Simulation summary

monoclinic NiV2O6 (#12), nanosheet, thickness of 2 layers by rev-vdW-DF2 → CBM depth below vacuum 5.61 eV
tetragonal NbN (#109) by r2SCAN+D3(BJ)-ATM → volume per atom 10.8 Å³/atom [experiment: NbN (Fm-3m): volume 10.52 Å³/atom (diffraction)]
monoclinic HfO2 (P21/c), (001) surface, 10.6 Å film by DFT-r2SCAN → ionization energy 7.48 eV
ZnSnO3, (001) film, about 12 Å thick by DFT-PBE → CBM depth below vacuum 6.36 eV
monoclinic CoPtNiAl3(110) slab (#12), t_film = 4.9 Å by DFT-PBE → total magnetic moment per atom 0.00 μB/atom
ferroelectric NaNO2(100) slab, t_film = 5.3 Å by DFT-PBEsol → ionization energy 5.26 eV
orthorhombic PbGePBr (#31) by rev-vdW-DF2 → a 3.870 Å, unit-cell edge length b 11.46 Å, length of lattice vector c 4.619 Å, ρ 6.336 g cm⁻³, average nearest-neighbour interatomic distance 2.655 Å, average spacing between adjacent layers 11.46 Å
In2SeS (R3m), sheet, 4 layers by r2SCAN+D3(BJ) (remark: doubtful) → CBM depth below vacuum 5.04 eV
trigonal YScAlN3(11-20) slab (#156), t_film = 7.9 Å by DFT-PBEsol → CBM depth below vacuum 2.54 eV
monoclinic TiGeSi(001) slab (#15), t_film = 8.6 Å by DFT (LDA) (remark: doubtful: it includes the strain energy of another functional's geometry) → surface energy per unit area 2.05 J m-2
monoclinic Sn2Ge2SeTe3(010) slab (#8), t_film = 10.8 Å by DFT-PBE → ionization energy 4.68 eV
MnSe, film, in (001) orientation,, thickness of about 8 Å, with substitution of the outermost Mn by Fe by DFT-PBEsol → total magnetic moment per atom 1.84 μB/atom
ordered Ge0.5Si0.5P, selenium at the phosphorus position (site 5 of 6) in a sheet, 8.33% Se doping by PBE+D3 → calculated maximum gap around the Fermi energy 1.405 eV, calculated highest occupied to lowest unoccupied eigenvalue gap 0.000 eV
monoclinic NiPdPt2Co4O8 (#12) by DFT-PBE → heat of formation -0.86 eV atom⁻¹
Na2S, film, in (111) orientation,, thickness of about 11 Å, with substitution of the outermost Na by Li by HSE06@PBE → CBM depth below vacuum 2.18 eV
GeSb2Se4, neutral antimony-site vacancy (site 2 of 2) in a sheet, 28-atom simulation cell by vdW-DF-C09 (remark: doubtful) → work function 5.85 eV